Computed values

When the point defect Ge_Al (next to 8 Al and 4 W) in Al₅PtW₂ in P4/mmm, No. 123 (1/20 substitution) is calculated with r2SCAN+rVV10 (remark: doubtful: the average over energy may be far from the value at the Fermi level itself, and can even change the other way), the electronic DOS in a window of about ±0.4 eV centered on the Fermi energy is 0.429 states/eV per atom.

We ran PBE on ordered Mg₀.₅Zn₀.₅O in I4₁/amd, No. 141 and found that its calculated minimum direct energy gap is 2.821 eV. Experimentally, Mg0.5Zn0.5O (alloy, P63mc) has a band gap of 4.5 eV (film).

We ran r2SCAN on the (112̄0) surface of Ge₃C in R3m, No. 160 (5.4 Å thick film) and found that its work function φ is 4.8 eV.

When a 2D form of ordered BiSbSe₀.₅Te₀.₅S₂ is calculated with LDA (remark: doubtful), the E_vac − E_VBM is 5.7 eV.

We ran PET-OMAD-S (machine-learned potential) on Pt₂Si₃ in P6₃/mmc, No. 194 and found that its cell volume per atom is 16 A^3/atom.

We ran PBE+D3(BJ) on a sheet of MoSeTe in P21/m (2 layers) and found that its electronic DOS in a window of about ±0.2 eV centered on the Fermi energy is 0.341 states/eV per atom.

We ran PBEsol on CoTe in P6₃/mmc, No. 194 and found that its cell volume per atom is 17 A^3/atom.

We ran rev-vdW-DF2 on the point defect Bi_W in ordered W₀.₅Mo₀.₅Te₂ in P6̄m2, No. 187 (biaxial ε_∥ = -1.6% on (0001), doping level 1/4) and found that its unit cell dimension a is 3.478 Å, its lattice parameter c is 14.96 Å, its ⟨d_NN⟩ (dopant site, 6-fold coordination) is 3.069 Å and its relative change in volume per atom is 5.311 %.